Calculated properties

Task: estimate the r2SCAN+U+rVV10 result for K3Mn2GeCl9 [P-3m1, #164].
Answer: volume 25.9 Å³ per atom

Task: estimate the r²SCAN result for Ti5Ga4 [P63/mcm, #193].
Answer: volume 16.0 Å³ per atom
In experiments on it, the volume is 16.21 Å³/atom (diffraction).

Q: What does r²SCAN give for FeZn [P4/mmm, #123]?
A: The volume is 12.5 Å³ per atom.

Task: estimate the r²SCAN result for CeDyHo2N4 [P2/m, #10].
Answer: volume 14.8 Å³ per atom

Q: What does r²SCAN give for FeNi2CuN [P4/mmm, #123]?
A: The volume is 10.4 Å³ per atom.

Task: estimate the r²SCAN result for Sc4RuCu [P4/mmm, #123].
Answer: volume 20.0 Å³ per atom

Task: estimate the r2SCAN+rVV10 result for K4BiNp3S8 [R-3m, #166].
Answer: volume 27.0 Å³ per atom

Task: estimate the r2SCAN+U+rVV10 result for Tl2FeCl3F [Immm, #71].
Answer: volume 23.7 Å³ per atom

Task: estimate the r2SCAN+U result for Ni3PoO6 [R3, #146].
Answer: volume 10.9 Å³ per atom

Q: What does r2SCAN+U give for Cu3Cr4(PO4)6 [P-1, #2]?
A: The volume is 10.7 Å³ per atom.
When it is measured, the volume is 10.67 Å³/atom (diffraction).

Q: What does r²SCAN give for Ba6Pd2AgAu [R3, #146]?
A: The volume is 42.8 Å³ per atom.

Task: estimate the r²SCAN result for Ca13Y6F43 [R3, #146].
Answer: volume 12.7 Å³ per atom

Q: What does r²SCAN give for PbAlOsO6 [P312, #149]?
A: The volume is 12.8 Å³ per atom.

Q: What does r2SCAN+U give for Mg2V3O8 [C2/m, #12]?
A: The volume is 10.6 Å³ per atom.

Task: estimate the r2SCAN+rVV10 result for C3Se2Cl4 [P21/m, #11].
Answer: volume 21.1 Å³ per atom

Task: estimate the r²SCAN result for NiGaAs [F-43m].
Answer: volume 15.3 Å³ per atom

Q: What does r²SCAN give for SrMg9Ga3 [C2/m, #12]?
A: The volume is 22.1 Å³ per atom.

Q: What does r2SCAN+rVV10 give for Fr2LiTmAt6 [Fm-3m, #225]?
A: The volume is 45.0 Å³ per atom.

Task: estimate the r²SCAN result for Zr4CS [C2/m, #12].
Answer: volume 18.9 Å³ per atom

Task: estimate the r²SCAN result for Sr2ScVO6 [Fm-3m].
Answer: volume 12.2 Å³ per atom

Task: estimate the r²SCAN result for La2IrSn8 [P4/mmm, #123].
Answer: volume 25.8 Å³ per atom

Task: estimate the r2SCAN+U result for Cd2CoNpO6 [P21/c, #14].
Answer: volume 12.3 Å³ per atom

Q: What does r²SCAN give for RbK4Ag3F12 [Im-3, #204]?
A: The volume is 18.8 Å³ per atom.

Q: What does r2SCAN+rVV10 give for C10H8I3InO2 [P-1, #2]?
A: The volume is 15.6 Å³ per atom.
In the lab, it shows a volume of 15.97 Å³/atom (123 K, diffraction).